Computed values

vdW-DF2 run on Li3AgAuBr5 in Imm2 finished: volume = 25.1 Å³/atom
PW91 run on ordered In0.75Ga0.25P in P-43m, #215 finished: volume = 24.9 Å³/atom
GGA-PBEsol run on Zn6S2Se3Te in P3m1, #156 finished: lowest optical phonon at the zone centre (negative if imaginary) = 34.43 cm⁻¹
DFT-LDA run on Sr2CaWO6 in Fm-3m finished: theoretical band gap = 2.72 eV; vs measured: Sr2CaWO6 (double perovskite, P21/c): band gap = 3.51 eV (powder, optical gap quoted from earlier work)